crystal, space group, system, theory, remark, result, measured
orthorhombic Zn2AgZr, Cmcm, -, r2SCAN+rVV10+SOC, -, calculated bandgap energy 0.0 eV, -
L12 AuCu3, Pm-3m, "Cr substituting for Au, 1 in 8", mBEEF, -, DOS within ~0.4 eV of EF 0.278 states/eV per atom; spin polarisation in the vicinity of the Fermi level -1.91 %; largest local spin magnetic moment μ_spin 3.670 μB, -
tetragonal RbCsH2Cl4, I422, -, HISS+SOC, doubtful, hole effective mass mh* harmonically averaged over directions 1.726 m_0, -
tetragonal HgTl2SiSe4 (100), I-42m, 11.9 Å thick film, WC, -, E_vac − E_VBM 5.4 eV, -
Ba2YO3F, P4/nmm, "(100) surface, 10.8 Å film", BLYP, -, surface energy γ 0.6 J m-2, -
tetragonal dinickel boride, I4/mcm, -, optB88-vdW, -, DOS within ~0.4 eV of EF 0.648 states/eV per atom, -
monoclinic gallium monosulfide, C2/m, -, HSE06+D3(BJ), -, calculated bandgap energy 2.8 eV, GaS (P63/mmc): band gap 2.5 eV
ScPd, -, "(110) film, about 9 Å thick, with Hf for the outermost Sc", DFT (LDA), -, electron work function 3.5 eV, -
monoclinic RuBa2O2Se2, C2/m, "As_Se, 25% As-doped", hybrid DFT (HSE06), "doubtful: the cells may differ in a second way, such as a distortion that only some of them made, so their differences needn't come from the stated change", calculated largest gap near EF 0.778 eV; calculated highest occupied to lowest unoccupied eigenvalue gap 0.778 eV, -
InSbO3, R-3, "sheet, 1 layer", DFT (r2SCAN), -, E_vac − E_VBM 5.8 eV, -
PtAs2, Pa-3, -, DFT-PBEsol, -, formation energy from the elements -0.6 eV per atom, "formation enthalpy -176 kJ/mol (give or take 0.051, at 298 K, from decomposition pressures by torsion effusion)"
tetragonal VSc2O5, I-4, "In_V (4-fold site), 1 in every 5 substituted", DFT (r2SCAN), -, unit-cell parameter a 7.768 Å; c 14.56 Å; average nearest-neighbor distance at the 4-coordinate dopant site 2.043 Å; relative change in volume per atom -0.051 %, -
triclinic TaHf4VC6, P1, "neutral v_Hf (site 4 of 4), 36 atoms/cell", DFT-PBEsol, -, DOS within ~0.4 eV of EF 0.286 states/eV per atom, -
tetragonal SnCu2MgTe4, P-42m, "Sb_Te, 1 in every 16 substituted", DFT-PBEsol, -, DOS within ~0.4 eV of EF 0.316 states/eV per atom, -
triclinic CuBaP2O7, P-1, -, HSE12, doubtful, calculated largest gap near EF 4.995 eV, -
damiaoite (In2Pt), -, "Hg_In, 1 in every 16 substituted", DFT (LDA), -, DOS within ~0.4 eV of EF 0.412 states/eV per atom, -
monoclinic Bi2Sb2Se3Te3, P2/m, "ultrathin sheet, N = 2 layers", HSE06+D3, -, average nearest-neighbor distance 2.898 Å; geometric thickness (center to center of the outermost atoms) 17.79 Å; average interlayer distance d 10.17 Å, -
rhombohedral Li2SeI6, R-3, "ultrathin sheet, 1L nanosheet", r2SCAN+D3(BJ), -, cleavage energy 0.2 J m-2, -
Ga2Te5, I4/m, "Na substituting for Te (4-fold site), 1 in 20", DFT (r2SCAN), -, unit-cell parameter a 8.156 Å; c 6.906 Å; average nearest-neighbor distance at the 4-coordinate dopant site 3.162 Å; relative change in volume per atom 0.125 %, -
orthorhombic Rb2Cs2TeSe, Imma, -, SevenNet-0 (machine-learned potential), -, volume 52 Å³ per atom, -
orthorhombic BiVO3 (100), Pnma, 8.4 Å thick film, hybrid DFT (HSE06), doubtful: this k-mesh is coarse for a metal, electron affinity 3.2 eV, -
cubic AlRhRuSi, F-43m, -, DFT-PBEsol, without LO-TO splitting, ω_max(Γ) 339 cm-1, -
C15 Pt2Pu, -, "neutral Pu_Pt, 24 atoms/cell", DFT (r2SCAN), -, DOS within ~0.4 eV of EF 1.218 states/eV per atom; spin polarisation in the vicinity of the Fermi level 65.61 %; total magnetic moment per cell 48.46 μB; largest local spin magnetic moment μ_spin 5.289 μB, -
CoPtNi5, R3m, -, DFT (r2SCAN), -, DOS within ~0.2 eV of EF 1.048 states/eV per atom; spin polarisation in the vicinity of the Fermi level -73.37 %; largest local spin magnetic moment μ_spin 1.939 μB, -
cubic InIr2Sc, Fm-3m, "Sn_In, 1 in every 8 substituted", PET-MAD-S 1.6 (machine-learned potential), -, substitutional energy -0.1 eV, -
orthorhombic AgAu5 (010), Cmmm, 12.4 Å thick film, PBEsol+D3(BJ), doubtful: it includes the strain energy of another functional's geometry, surface energy γ 2.1 J m-2, -
monoclinic GeAsSe, C2/m, "ultrathin sheet, N = 3 layers", HSE06+D3, -, E_vac − E_VBM 5.2 eV, -
orthorhombic TlKSe3, Cmc2_1, -, r2SCAN+SOC, doubtful: it includes the strain energy of another functional's geometry, formation energy from the elements -0.6 eV per atom, -
Ru, R-3m, "neutral Ru vacancy (site 2 of 2), 36-atom cell, from the pure elements", SOGGA, doubtful: it includes the strain energy of another functional's geometry, formation energy E_f 3.3 eV, -
Ru3CuAl2, P-3m1, "(11-20) surface, 8.4 Å film", TM, -, calculated bandgap energy 0.0 eV, -
monoclinic WTaN2, Pc, -, MACE-MPA-0 (machine-learned potential), -, volume 11 Å³ per atom, -
hexagonal TiSc2B6 (10-10), P6/mmm, 4.6 Å thick film, hybrid DFT (HSE06), -, calculated bandgap energy 0.0 eV, -